Simulation summary

| Formula | Symmetry | Case | experiment | Method | Calculated band gap [eV] |
|---|---|---|---|---|---|
| GaAl3O6 | R-3 | (11-20) surface, 9.7 Å film | GaAl3O6 (alloy, R-3c): band gap = 7.88 eV (film, XPS energy-loss onset) | GGA-PBEsol | 3.1 |
| CdHgTe2 | P-4m2 | - | - | HSE | 0.6 |
| GeMg2N4Si | Pc | - | - | RPBE+D3 | 3.3 |
| SnSiO4 | Pmn21 | (100) surface, 8.9 Å film | - | PBE+D3(BJ) | 0.4 |
| Ga3In2P5 | Imm2 | (100) surface, slab thickness = 4.0 Å | Ga0.6In0.4P (alloy, F-43m): band gap = 1.85 eV (approximate, 30-35 nm film made by In ion implantation into GaP(111) and annealing) | PBE+D3(BJ) | 1.9 |
| Ge4Si | C2/m | (100) surface, 5.7 Å thick hydrogen-passivated film | bulk Ge0.8Si0.2 (alloy, Fd-3m): band gap = 0.86 eV (single crystal) | HSE06@PBE | 2.4 |
| 1T-S2V | - | nanosheet, 2-layer-thick film | - | LDA (VWN) | 0.0 |
| alpha-Sn | - | (111) surface, 15.1 Å thick hydrogen-passivated film | bulk Sn (Fd-3m): band gap = 0 eV (at an unstated temperature) | WC | 0.0 |
| Br2MoP2W | - | nanosheet | - | HSE | 0.9 |
| CoGe2Ni | Pmc21 | (010) surface, slab thickness = 17.6 Å | - | LDA | 0.0 |
| HfO4Ti | P21 | - | HfO4Ti (orthorhombic, Pbcn): optical gap = 3.42 eV (nanostructure, nanocrystalline sputtered film, allowed indirect transition, optical transmission) | WC | 2.5 |
| epsilon-NTa | P-62m | (10-10) surface, slab thickness = 16.3 Å | bulk NTa (ε, hexagonal, P-62m): band gap = 0 eV (a metal, no gap) | revPBE | 0.0 |
| GeNiPtSi | Pmn21 | (100) surface, slab thickness = 3.5 Å | - | PW91 | 0.0 |
| Cd2HgSe3 | P3m1 | - | - | GGA-PBE | 0.0 |
| cubic FLaO | F-43m | - | - | SCAN | 5.3 |
| CrSn2 | P6422 | (0001) surface, slab thickness = 5.0 Å | - | GGA-PBEsol | 0.0 |